{"formula": "Pb2RuTaO6", "sg": "P4/mmm", "case": "at 10 GPa", "xc": "r²SCAN", "volume [Å³ per atom]": 12.4}
{"formula": "Sc2Hg3Sb4", "sg": "P-43m", "case": "+1.2% uniaxial strain along [110]", "xc": "revTPSS", "mean electron effective mass [electron masses]": 0.42}
{"formula": "wurtzite-stannite Cu₂HgGeS₄", "sg": "Pmn2₁", "case": "(010) biaxial strain, ε = +0.75%", "xc": "HSE06", "longest distance from Ge to its first shell of neighbours [Å]": 2.243, "strain normal to the (010) plane [%]": -0.638}
{"formula": "triclinic YBrClI", "sg": "P-1", "case": "+1% [010] uniaxial strain", "xc": "LDA", "mean electron effective mass [electron masses]": 1.25}
{"formula": "orthorhombic BeZnSeTe", "sg": "Pmm2", "case": "ε_biax = -3% in the (010) plane, all other strains zero", "xc": "DD-r2SCANH+SOC", "theoretical smallest direct gap [eV]": 2.320}
{"formula": "orthorhombic Ni₃AgCuGa₃", "sg": "Pmm2", "xc": "PBEsol", "density of states within about 0.2 eV of the Fermi level [states/eV per atom]": 0.484}
{"formula": "MnFeRhGe", "sg": "F-43m", "case": "-1.6% biaxial strain in the (111) plane", "xc": "PET-OMat-S (machine-learned potential)", "energy relative to the unstrained cell [meV/atom]": 7.261, "mean in-plane stress, positive in tension [GPa]": -5.886}
{"formula": "Ti4Mn3Pd", "sg": "P4/mmm", "xc": "LDA", "net magnetic moment [μB per atom]": 0.05}
{"formula": "rhombohedral Mg₂FeCu₃", "sg": "R-3m", "xc": "r²SCAN", "remark": "not the ground state", "volume [Å³ per atom]": 14.4}
{"formula": "hanawaltite (Hg₇O₃Cl₂)", "xc": "r²SCAN", "remark": "without LO-TO splitting", "highest zone-center phonon frequency [cm⁻¹]": 563}
{"formula": "orthorhombic ordered SnSe₀.₄Te₀.₆", "sg": "Immm", "xc": "r²SCAN", "volume [Å³ per atom]": 30.3}
{"formula": "monoclinic C₁₀H₈N₂S₂", "sg": "P2₁/c", "case": "pressurized to 1.5 GPa", "lab value": "C10H8N2S2 (P21/c) at ambient pressure: volume 10.94 Å³/atom (153 K, diffraction)", "xc": "PET-OMat-S+D3(BJ) (machine-learned potential)", "volume [Å³ per atom]": 9.5}
{"formula": "cubic IrPt", "sg": "Pm-3m", "xc": "rev-vdW-DF2", "remark": "doubtful: it includes the strain energy of another functional's geometry", "energy relative to the I41/amd structure [meV/atom]": 326.9}
{"formula": "LiCoO2", "sg": "P63/mmc", "xc": "PET-OMat-S (machine-learned potential)", "elastic constant C11 [GPa]": 318.2, "elastic constant C12 [GPa]": 87.24, "elastic constant C13 [GPa]": 58.39, "elastic constant C33 [GPa]": 251.1, "elastic constant C44 [GPa]": -10.17}
{"formula": "tetragonal Pb₂CaNBi", "sg": "P4/mmm", "xc": "HSE06", "density of states within about 0.2 eV of the Fermi level [states/eV per atom]": 0.180}
{"formula": "orthorhombic Zn₂AlNSe₂", "sg": "Cmc2₁", "xc": "PBEsol", "density [g/cm³]": 5.162, "mean distance to the nearest neighbour [Å]": 2.103, "lattice constant a [Å]": 11.28, "lattice constant b [Å]": 6.386, "lattice constant c [Å]": 5.893, "mean distance from the Se site to its 4 nearest neighbours [Å]": 2.466}
{"formula": "tetragonal Zr₃Fe₂Cu", "sg": "P4/mmm", "xc": "EAM (force field)", "volume [Å³ per atom]": 15.8}
{"formula": "monoclinic B₂NAs", "sg": "Cm", "xc": "PBEsol", "density of states within about 0.4 eV of the Fermi level [states/eV per atom]": 0.146}
{"formula": "tetragonal IrWO₄", "sg": "I4₁md", "case": "-0.8% [100] uniaxial strain", "xc": "vdW-DF-cx", "density of states within about 0.4 eV of the Fermi level [states/eV per atom]": 0.447}
{"formula": "face-centered cubic argon", "case": "pressurized to 3 GPa", "lab value": "Ar (solid, Fm-3m) at ambient pressure: electron mass 0.45 m_e (from Wannier series of methyl iodide impurity, impurity absorption spectra)", "xc": "HSE06+D3", "mean electron effective mass [electron masses]": 0.50}
{"formula": "Pb2AlTaO6", "sg": "P4/mmm", "xc": "SevenNet-l3i5 (machine-learned potential)", "remark": "without LO-TO splitting", "highest zone-center phonon frequency [cm⁻¹]": 703}
{"formula": "tetragonal ZrCrGe", "sg": "I4/mmm", "case": "using the ZrVGe cell parameters", "xc": "BEEF-vdW", "density of states within about 0.2 eV of the Fermi level [states/eV per atom]": 0.770, "spin polarisation near the Fermi level [%]": 17.88, "largest spin moment on one atom [μB]": 0.249}
{"formula": "triclinic V₂WO₈", "sg": "P1", "case": "Cm chemical order, 50% hetero-pairs", "xc": "PET-OMat-S (machine-learned potential)", "volume [Å³ per atom]": 13.4}
{"formula": "C40 moly disilicide", "case": "(10-10) biaxial strain, ε = -0.8%", "lab value": "unstrained MoSi2 (I4/mmm): volume 13.42 Å³/atom (diffraction)", "xc": "r²SCAN", "volume [Å³ per atom]": 13.2}
{"formula": "Hf3NbAl12", "sg": "Im-3m", "xc": "SevenNet-0 (machine-learned potential)", "formation energy [eV per atom]": -0.45}
{"formula": "triclinic AgAu₃Hg₄S₄", "sg": "P-1", "case": "(100) biaxial strain, ε = -1.5%", "xc": "r²SCAN", "volume [Å³ per atom]": 24.4}
{"formula": "Na4Si3Ge", "sg": "Pmm2", "case": "+0.5% biaxial strain in the (010) plane", "xc": "LDA", "density of states within about 0.2 eV of the Fermi level [states/eV per atom]": 0.268}
{"formula": "CdCl₂ (cadmium dichloride)", "case": "two-dimensional (2D) nanosheet", "xc": "r²SCAN", "ionization potential [eV]": 8.39}
{"formula": "orthorhombic BaMgF₄ (barium magnesium tetrafluoride)", "sg": "Cmcm", "case": "ε = +3% along [010], all other strain components zero", "xc": "r²SCAN", "mean electron effective mass [electron masses]": 0.52}
{"formula": "trigonal Sc₃As₂Te", "sg": "P-3m1", "xc": "MS1", "volume [Å³ per atom]": 22.3}
{"formula": "rhombohedral TlTaF₆", "sg": "R-3m", "xc": "HSE06+BSE", "median energy of the optical transitions [eV]": 8.041}
{"formula": "cubic BeCu₃Te₄", "sg": "P-43m", "xc": "r2SCAN+D3(BJ)", "volume [Å³ per atom]": 23.8}